Compound  Symmetry  Case  observed  Functional  Remark  Result
AlGa<sub>5</sub>As<sub>6</sub>  #157  -  -  PET-OMat-S (machine-learned potential)  -  volume 23.8 Å³ per atom
Si5Ge4Sn  R3m  -0.8% biaxial strain in the (0001) plane  -  DFT (PBE)  -  density of states within about 0.2 eV of the Fermi level 0.093 states/eV per atom; energy relative to the unstrained cell 1.588 meV/atom; mean in-plane stress, positive in tension -1.263 GPa
TiZrBa<sub>2</sub>O<sub>6</sub>  #123  [001] axis strained uniaxially by +1%  unstrained TiZrBa2O6 (alloy, Pm-3m): band gap = 3.3 eV (diffuse reflectance)  PBEsol0  -  calculated band gap 3.98 eV
SnCuF<sub>6</sub>  #2  -  -  DFT (PBEsol)  doubtful: the gap is so narrow that the bands may be crossed or inverted  calculated band gap 0.14 eV
MnTe  #225  -  MnTe (P63/mmc): bulk modulus = 54 GPa  r2SCAN meta-GGA  -  bulk modulus 53 GPa
WV<sub>3</sub>Li<sub>2</sub>O<sub>8</sub>  #15  -  -  PBE+U  -  calculated gap between filled and empty bands at the mesh's k-points, which can be wider than the band gap (0 if under 0.1 eV) 1.49 eV
NiPS<sub>3</sub>  #12  ε<sub>biax</sub> = -0.5% in the (001) plane  unstrained NiPS3 (monoclinic layered honeycomb, C2/m): ordered moment = 1.05 μB (for Ni, quoted from earlier experiment)  rev-vdW-DF2  -  hole mass (harmonic mean over directions) 0.749 m_e; largest spin moment on one atom 1.031 μB; energy relative to the unstrained cell 0.598 meV/atom; mean in-plane stress, positive in tension -0.928 GPa
MgZn7O8  Cm  -  -  DFT (PBEsol)  -  hole mass (harmonic mean over directions) 0.525 m_e
Hf<sub>3</sub>Si<sub>3</sub>N<sub>8</sub>  #146  -  -  revPBE  doubtful: it includes the strain energy of another functional's geometry  formation energy -1.13 eV per atom
Mn<sub>3</sub>TiO<sub>6</sub>  #146  -  -  DFT (PBEsol)  doubtful  mean electron effective mass 2.05 electron masses
Ga3Al2N5  R3m  -0.75% biaxial strain in the (0001) plane  -  r2SCAN meta-GGA  -  mean electron effective mass 0.24 electron masses
In2GaAlP4  R3m  -  -  DFT-LDA  -  calculated smallest direct gap 0.656 eV
Al<sub>2</sub>GaB<sub>2</sub>As<sub>5</sub>  #44  -3% [100] uniaxial strain, lateral dimensions fixed  -  DFT (PBEsol)  -  energy relative to the unstrained cell 9.624 meV/atom; uniaxial stress, positive in tension -5.647 GPa
Ir<sub>4</sub>GeSi  #187  -  -  DFT-LDA  doubtful: it includes the strain energy of another functional's geometry  formation energy -0.15 eV per atom
Pb<sub>2</sub>SSe  #123  -  -  DFT (PBEsol)  -  volume 27.1 Å³ per atom
RuFeCr<sub>2</sub>N  #123  3 GPa  -  LDA (VWN)  -  density of states within about 0.2 eV of the Fermi level 1.174 states/eV per atom
Ga3AlP4  P3m1  +1% uniaxial strain along [0001]  -  WC  -  mean electron effective mass 0.28 electron masses
In3GaP4  P-43m  -  -  DFT (PBEsol)  -  hole mass (harmonic mean over directions) 0.146 m_e
CuCsCl<sub>2</sub>  #63  -  -  PET-OMAD-S (machine-learned potential)  -  volume 25.6 Å³ per atom
galena (PbS)  -  -  volume = 26.15 Å³/atom (diffraction)  DFT (PBEsol)  -  volume 25.7 Å³ per atom
Fe<sub>2</sub>SeTe  #59  -2.4% [001] uniaxial strain, lateral dimensions fixed  -  DFT (PBEsol)  -  mean distance to the nearest neighbour 2.453 Å; shortest distance from Se to its first shell of neighbours 2.409 Å; longest distance from Se to its first shell of neighbours 2.490 Å
Al<sub>2</sub>CuNi<sub>2</sub>  #139  -  -  DFT (PBE)  doubtful: it includes the strain energy of another functional's geometry  formation energy -0.37 eV per atom
orthorhombic YLaO<sub>3</sub>  -  initial space group Pna21  -  DFT (PBEsol)  doubtful: it includes the strain energy of another functional's geometry  energy relative to the Cm structure -18.89 meV/atom
beta-SnTe  -  ε<sub>biax</sub> = +1% in the (001) plane  unstrained SnTe (Fm-3m): volume = 31.55 Å³/atom (diffraction)  DFT (PBE)  -  volume 34.1 Å³ per atom
Si<sub>8</sub>CGe<sub>7</sub>  #5  ε<sub>biax</sub> = +0.75% in the (001) plane  -  r2SCAN meta-GGA  -  calculated band gap 0.58 eV
MoSSe  -  sheet  -  r2SCAN meta-GGA  doubtful  electron affinity 3.87 eV
rock-salt AgBr  Fm-3m  -  volume = 24.04 Å³/atom (diffraction)  DFT (PBEsol)  -  volume 22.9 Å³ per atom
Al<sub>3</sub>Sc<sub>2</sub>Y<sub>3</sub>N<sub>8</sub>  #8  -  -  HSEsol  -  calculated smallest direct gap 2.386 eV
SnSi<sub>3</sub>  #115  -  -  DFT-LDA  -  density 3.685 g/cm³; mean distance to the nearest neighbour 2.420 Å; lattice constant a 4.004 Å; lattice constant c 5.705 Å; mean distance from the Sn site to its 4 nearest neighbours 2.541 Å
In<sub>2</sub>Sc<sub>2</sub>YN<sub>5</sub>  #107  -  -  revTPSS  -  calculated smallest direct gap 0.602 eV
InScN<sub>2</sub>  #31  -  -  r2SCAN meta-GGA  -  formation energy -0.97 eV per atom
GeSiN2O  P21  +1% biaxial strain in the (100) plane  -  PBE0@PBE  -  calculated band gap 5.78 eV